AuBO2 in Fmmm was studied in HSE12s (remark: without LO-TO splitting), where its highest zone-center phonon frequency equals 1257 cm⁻¹.
Within HSE06 hybrid DFT, Sc2PO in R-3m is found to have an elastic constant C13 of 82.72 GPa, an elastic constant C33 of 236.4 GPa, an elastic constant C44 of 99.86 GPa, a Poisson's ratio (Hill average) of 0.254, a longitudinal speed of sound in a polycrystal of 7.749 km/s and a transverse speed of sound in a polycrystal of 4.451 km/s.
Hf3C2N in I4/mmm was studied in HSE06 hybrid DFT, where its elastic constant C33 equals 561.1 GPa, its elastic constant C44 equals 202.8 GPa, its Poisson's ratio (Hill average) equals 0.180, its longitudinal speed of sound in a polycrystal equals 6.470 km/s, its transverse speed of sound in a polycrystal equals 4.042 km/s and its elastic Debye temperature equals 576.0 K.
Within r2SCAN+SOC, Pd3Au in R-3m is found to have a density of states within about 0.4 eV of the Fermi level of 1.292 states/eV per atom.
CrSn2 in I4/mmm was studied in DFT-LDA, where its elastic constant C13 equals 90.14 GPa, its elastic constant C33 equals 150.0 GPa, its elastic constant C44 equals 85.30 GPa, its Poisson's ratio (Hill average) equals 0.262, its longitudinal speed of sound in a polycrystal equals 4.769 km/s and its transverse speed of sound in a polycrystal equals 2.710 km/s.
Within r2SCAN+D3(BJ)-ATM, TaNS in C2/m is found to have a hole mass (harmonic mean over directions) of 1.100 m_e.
Within DFT (PBEsol), Sr2ZnAs2 in P3m1 is found to have a shear modulus (Hill average) of 13.24 GPa, a Young's modulus (Hill average) of 35.57 GPa, an elastic constant C11 of 76.40 GPa, an elastic constant C12 of 28.98 GPa, an elastic constant C13 of 20.27 GPa and an elastic constant C33 of 55.78 GPa.
V2CuS4 in Imm2 was studied in r2SCAN meta-GGA, where its lowest optical phonon at the zone centre (negative if imaginary) equals 73.98 cm⁻¹.
ordered CdSe0.25Te0.75 in P4/mmm was studied in DFT (PBEsol), where its formation energy equals -0.30 eV per atom.
SrPtAl2Si in I4mm was studied in HSE06 hybrid DFT, where its density of states within about 0.2 eV of the Fermi level equals 0.290 states/eV per atom.
ordered SrSb2.5As0.5 in Cm was studied in r2SCAN meta-GGA, where its formation energy equals -0.56 eV per atom.
InGa4P2As3 in R3m (under 3 GPa) was studied in PET-OMAD-S (machine-learned potential), where its volume equals 21.8 Å³ per atom.
Ca2TeCl2 in P-3m1 was studied in DFT (PBEsol), where its calculated band gap equals 2.58 eV.
Pd5Hg in C2/m was studied in rev-vdW-DF2, where its density of states within about 0.4 eV of the Fermi level equals 1.291 states/eV per atom.
Within DFT (PBEsol), CsScO2 in P4/nmm is found to have an elastic Debye temperature of 289.5 K.
As2SSe2 in R-3m (-1.5% (0001) biaxial strain) was studied in TASK, where its calculated band gap equals 0.88 eV. Measurements on unstrained As2SSe2 (amorphous) find an optical gap of 1.62 eV (298 K, glass; edge at 15% transmission, 0.178 cm thick (absorption about 8 cm-1), optical transmission).
Au2Ag in Immm was studied in PET-OMAD-S (machine-learned potential), where its shear modulus (Hill average) equals 30.55 GPa, its Young's modulus (Hill average) equals 85.40 GPa, its Poisson's ratio (Hill average) equals 0.398, its longitudinal speed of sound in a polycrystal equals 3.306 km/s, its transverse speed of sound in a polycrystal equals 1.361 km/s and its elastic Debye temperature equals 178.9 K.
BaCuGa2 in R-3m was studied in rev-vdW-DF2 (remark: doubtful: it includes the strain energy of another functional's geometry), where its formation energy equals -0.33 eV per atom.
Within HSE06 hybrid DFT, MgTi2O5 in Cmcm is found to have a calculated smallest direct gap of 4.559 eV. Experiment gives it a band gap of 3.4 eV (pseudobrookite).
TaZr3CN3 in Pmm2 was studied in PET-OMat-S (machine-learned potential), where its shear modulus (Hill average) equals 136.3 GPa, its Young's modulus (Hill average) equals 346.5 GPa, its Poisson's ratio (Hill average) equals 0.271, its longitudinal speed of sound in a polycrystal equals 7.005 km/s, its transverse speed of sound in a polycrystal equals 3.928 km/s and its elastic Debye temperature equals 569.3 K.
ilmenite TiNiO3 in R-3 was studied in r2SCAN+rVV10 (remark: not the ground state), where its net magnetic moment equals 0.40 μB per atom. In the lab, it shows a saturation moment per atom of 0.446 μB (in a saturating field, 1.5 K, pulsed-field magnetisation).
GaAl2P3 in P3m1 was studied in PET-OMAD-S+D3(BJ) (machine-learned potential), where its mean lattice thermal conductivity at 300 K equals 43.95 W/(m K), its lattice thermal conductivity across the c axis at 300 K equals 49.04 W/(m K), its lattice thermal conductivity along the c axis at 300 K equals 33.79 W/(m K) and its mean lattice thermal conductivity at 300 K with a single isotope of each element equals 44.93 W/(m K).
MgTi3C in Pm-3m was studied in DFT-LDA, where its volume equals 14.6 Å³ per atom.
V2Ru3Ir3 in P-6m2 was studied in HSE06 hybrid DFT, where its density of states within about 0.2 eV of the Fermi level equals 0.795 states/eV per atom.